First-principles data

mBEEF gives BeZnGeTe4 (I-4) a cell volume per atom of 29 Å³ per atom.
SevenNet-l3i5 (machine-learned potential) predicts that AlAgKF<sub>6</sub> (#5) (remark: doubtful) has a formation energy of -2.7 eV atom⁻¹.
PBEsol gives Al<sub>5</sub>PAs<sub>2</sub>Sb<sub>2</sub> (#44) a cell volume per atom of 25 Å³ per atom.
PBEsol predicts that Ru<sub>3</sub>CuNi<sub>2</sub>Pt<sub>2</sub> (#69) (+1% biaxial strain parallel to (001)) has a cell parameter a of 7.373 Å, a cell length b of 7.454 Å, a cell parameter along the c axis of 7.568 Å, a crystallographic density D<sub>x</sub> of 13.96 g/cm3, an average nearest-neighbor distance ⟨d<sub>NN</sub>⟩ of 2.621 Å and a shortest Ru nearest-neighbour distance of 2.621 Å.
r2SCAN gives Zn<sub>2</sub>Ag<sub>2</sub>LaMg (#164) a formation energy of -0.3 eV atom⁻¹.
BEEF-vdW predicts that rock-salt CrN (Fm-3m) has a mean density of states in a window of roughly ±0.4 eV centred on E<sub>F</sub> of 0.790 states/eV per atom, a degree of spin polarisation around E<sub>F</sub> of 70.59 %, a highest phonon frequency at q = 0 for the cell used in the calculation of 452.9 cm^-1 and a maximum spin magnetic moment on a single atom of 2.645 μ_B. Experimentally, it has an ordered moment of 2.4 μB (for Cr, in the orthorhombic phase below the Néel point, by neutron diffraction).
B3LYP+SOC predicts that PtHgF6 (R-3) has a computed E<sub>g</sub> (direct) of 3.950 eV.
AM05 predicts that CdLiCsTeSe (#20) has a formation energy of -0.9 eV atom⁻¹.
PBEsol+DMFT predicts that NiCo<sub>2</sub>Si<sub>3</sub>P<sub>6</sub> (#5) has a highest long-lived on-site d-electron moment in the paramagnetic (PM) phase of 0.302 μ_B, a largest instantaneous d-shell magnetic moment of 1.423 μ_B and a quasiparticle mass renormalization of 1.371.
HSE06 predicts that SnAl<sub>4</sub> (#87) has a lowest Γ-point phonon frequency excluding acoustic modes (imaginary reported as negative) of 111.3 cm^-1.
PBEsol gives Zn<sub>2</sub>Ca<sub>3</sub>Ba (#99) a cell volume per atom of 31 Å³ per atom.
PBEsol gives Al<sub>4</sub>GaAs<sub>5</sub> (#119) (remark: doubtful) an average electron effective mass of 0.32 m_e.
rVV10 predicts that MnCd<sub>2</sub>I<sub>5</sub>Cl (#8) has a lowest Γ-point phonon frequency excluding acoustic modes (imaginary reported as negative) of 31.38 cm^-1.
r²SCAN+D3(BJ) predicts that Se2I2BrCl (P1) has a cell volume per atom of 37 Å³ per atom.
PET-OMat-S (machine-learned potential) predicts that Zn<sub>2</sub>NaKAs<sub>2</sub> (#164) has a bulk modulus of 32 GPa.
r2SCAN predicts that Mg6SeS5 (P-62m) has a total (electronic + ionic) dielectric constant of 14.
GFN1-xTB (tight binding) gives Sn<sub>2</sub>GeSi<sub>7</sub> (#160) a cell volume per atom of 24 Å³ per atom.
r2SCAN gives Al<sub>6</sub>As<sub>5</sub>N (#157) a crystallographic density D<sub>x</sub> of 3.786 g/cm3, an average nearest-neighbor distance ⟨d<sub>NN</sub>⟩ of 2.223 Å, a cell parameter a of 6.658 Å, a cell parameter along the c axis of 6.289 Å, an average distance d<sub>avg</sub> from N to the 4 nearest atoms of 1.959 Å and an average distance d<sub>avg</sub> from As to the 4 nearest atoms of 2.452 Å.
DD-r²SCANH predicts that open-framework silicon (Si24) (-1% biaxial strain parallel to (010)) has a computed E<sub>g</sub> (direct) of 1.171 eV. As measured, unstrained Si (Cmcm) has a smallest direct gap of 1.51 eV (single crystal, optical absorption).
PBEsol gives 3C-SiC (F-43m) (+4.5% biaxial strain in the (111) plane) a lowest Γ-point phonon frequency excluding acoustic modes (imaginary reported as negative) of 692.7 cm^-1.
SOGGA gives ErOF (erbium oxyfluoride) (#129) (remark: doubtful: it includes the strain energy of another functional's geometry) a formation energy of -3.6 eV atom⁻¹.
r2SCAN gives Ir<sub>6</sub>WNb (#187) an electron-phonon resistivity at 300 K of 14 micro-ohm cm.
MACE-MPA-0 (machine-learned potential) gives LaZrCo2 (P4/mmm) a shear modulus (VRH average) of 21.98 GPa, a Hill-averaged Young's modulus of 61.39 GPa, an elastic modulus C<sub>11</sub> of 160.1 GPa, an elastic modulus C<sub>12</sub> of 66.71 GPa, an elastic modulus C<sub>13</sub> of 65.64 GPa and an elastic modulus C<sub>33</sub> of 174.4 GPa.
r²SCAN+D3(BJ) predicts that K2NaLiSSe (Pmm2) (-1% biaxial strain in the (100) plane) has a strain energy of 0.883 meV/atom and an average in-plane stress (tensile positive) of -0.589 GPa.
r²SCAN+D3(BJ) predicts that NbS<sub>2</sub>Br<sub>2</sub> (#2) has a computed E<sub>g</sub> (direct) of 1.760 eV.
PET-OMAD-S (machine-learned potential) predicts that BeNaP (#129) has a cell volume per atom of 16 Å³ per atom.
r2SCAN predicts that Al<sub>3</sub>Cu<sub>2</sub>PdZr<sub>3</sub> (#189) has an ab-plane electron-phonon resistivity at room temperature of 70.42 micro-ohm cm, a c-axis ρ<sub>e</sub>-ph at room temperature of 24.57 micro-ohm cm, an electron-phonon coupling parameter of 0.252 and an electronic MFP λ<sub>e</sub> (T = 300 K) of 5.930 nm.
PBEsol predicts that NaRuF6 (R-3) (remark: doubtful: it relaxed to a cell whose proportions differ from the given one's by over 8%) has a hole effective mass m<sub>h</sub>* harmonically averaged over directions of 5.650 m_e, a shear modulus (VRH average) of 5.76 GPa, a Hill-averaged Young's modulus of 12.03 GPa, an elastic modulus C<sub>11</sub> of 11.04 GPa, an elastic modulus C<sub>12</sub> of -3.74 GPa and an elastic modulus C<sub>13</sub> of 4.25 GPa.
r²SCAN+D3(BJ) gives Ta<sub>2</sub>Ti<sub>2</sub>SeS (#74) a cell volume per atom of 17 Å³ per atom.
HSE06 predicts that AgPbP (R3m) has a computed electronic band gap of 0.9 eV.
PBE0 predicts that InScSb<sub>2</sub>S<sub>6</sub> (#160) (+3% (0001) biaxial strain, out-of-plane dimension fixed) has a computed electronic band gap of 1.7 eV.
PET-OMAD-S (machine-learned potential) predicts that Ga<sub>2</sub>In<sub>2</sub>AsSb<sub>3</sub> (#115) has a lowest Γ-point phonon frequency excluding acoustic modes (imaginary reported as negative) of 42.29 cm^-1.